At the vdW-DF3-opt1 level, HfZr2STe5 [Cm] (-1% biaxial strain in the (001) plane) shows a calculated bandgap energy of 0.00 eV. At the r2SCAN meta-GGA level, Pb4Fe3O8Br [P4/mmm] (at 3 GPa) shows a volume of 14.7 Å³/atom. In the lab, unstrained CoSi (P213) shows a C11 of 354.3 GPa (single crystal, 6.5 K, sound velocities), a C12 of 131.3 GPa (single crystal, 300 K) and a C44 of 115.9 GPa (single crystal, 300 K). At the HSE06 hybrid DFT level, CoSi [P213] (on the lattice of VSi) shows a G_VRH of 59.20 GPa, a Young's modulus E in the Hill approximation of 117.6 GPa, an elastic stiffness coefficient c11 of 97.47 GPa, an elastic stiffness coefficient c12 of 9.31 GPa, an elastic stiffness coefficient c44 of 72.12 GPa and a Hill-averaged Poisson ratio of -0.007. At the PBEsol+D3(BJ) level, Li2BaSiO4 [I-42m] (+2% biaxial strain in the (100) plane) shows an electron band mass of 0.52 m0. At the DFT (PBEsol) level, Sn2Cd3Se4Te [Imm2] (remark: doubtful: the gap is so narrow that the bands may be inverted) shows a direction-averaged hole mass mh (harmonic mean) of 0.620 m0. According to DFT (PBEsol), VGa4 [Im-3m] (on the lattice of MnGa4) has a net spin moment of 0.11 μB/atom. According to SevenNet-0 (machine-learned potential), VMo3 [Fm-3m] (remark: without LO-TO splitting) has a highest phonon wavenumber at q = 0 (without LO–TO splitting) of 139 1/cm. According to DFT (PBEsol), Mg2Zn4Se5Te [Cm] (+2% biaxial strain in the (100) plane) has an electron band mass of 0.11 m0. At the PET-OMat-S (machine-learned potential) level, Sc2TaPO8 [Cmmm] (at 6 GPa) shows a volume of 10.6 Å³/atom. According to B3LYP, ordered GeSb2Se0.5Te3.5 [Pm] (remark: doubtful) has a calculated smallest direct gap of 0.833 eV. According to DFT (PBEsol), V2IrNi2Si4 [P3m1] (+1% uniaxial strain along [0001]) has a N(E) within ~0.2 eV of EF of 0.549 states/eV per atom, a spin polarization around the Fermi energy of 36.18 %, a largest on-site spin moment of 0.610 μB, a ΔE vs. the undeformed cell of 0.832 meV/atom and a stress along the uniaxial loading direction (positive for tension) of 1.987 GPa. At the DFT (PBEsol) level, BeHg3S4 [P-43m] shows a Hill-averaged Poisson ratio of 0.348, a longitudinal acoustic velocity (polycrystalline average) of 3.762 km/s, a transverse elastic wave velocity in the polycrystal of 1.814 km/s, a ΘD (elastic) of 216.5 K and a direction-averaged hole mass mh (harmonic mean) of 0.889 m0. According to MACE-MPA-0 (machine-learned potential), ordered YHf0.5Zr0.5Zn6 [P-6m2] has a volume of 17.4 Å³/atom. According to DFT (PBEsol), Ca2NiI [P21/m] has a ΔEf of -0.75 eV per atom. At the LDA+SOC level, Ga3BN2P2 [P3m1] (at 9 GPa) shows a N(E) within ~0.2 eV of EF of 0.130 states/eV per atom. At the DFT (PBEsol) level, Sc4Ga3Ge [Pmm2] shows a volume of 19.3 Å³/atom. At the WC level, Fe2Pt3Pd2 [C2/m] (spins parallel) shows a net spin moment of 1.02 μB/atom. According to PBEsol+SOC, TaMnRhPt [Pmmm] (spins parallel) has a net spin moment of 0.53 μB/atom. According to DFT (PBEsol), NbSn3S5Se3 [Cm] (at 1 GPa) has a volume of 23.3 Å³/atom. According to WC, SrNi3O4 [Cmmm] has a net spin moment of 0.26 μB/atom. According to PBE0, ScGa2YN4 [Pmm2] has an optical absorption threshold at 10 per micron of 4.693 eV, a R(589 nm) of 16.36 %, a RI at 589 nm of 2.358, an imaginary part of the refractive index at 589 nm of 0.000, a RI at 193 nm of 3.624 and an imaginary part of the refractive index at 193 nm of 1.296. According to DFT (PBEsol), BaLa4Y4 [I4/mmm] has an elastic stiffness coefficient c33 of 48.62 GPa, an elastic stiffness coefficient c44 of 29.13 GPa, a Hill-averaged Poisson ratio of 0.231, a longitudinal acoustic velocity (polycrystalline average) of 3.146 km/s, a transverse elastic wave velocity in the polycrystal of 1.860 km/s and a ΘD (elastic) of 189.2 K. At the r2SCAN meta-GGA level, Sc5RuAu4 [P4/mmm] shows a density of 9.858 g/cm3, a mean nearest-neighbor separation of 2.877 angstrom, a lattice parameter along the a axis of 3.313 angstrom, a cell parameter along the c axis of 17.09 angstrom and an average nearest-neighbor distance at the 8-coordinate Ru site of 2.797 angstrom. According to PET-MAD-S 1.6 (machine-learned potential), PdHgIn4 [Fd-3m] has a volume of 24.0 Å³/atom.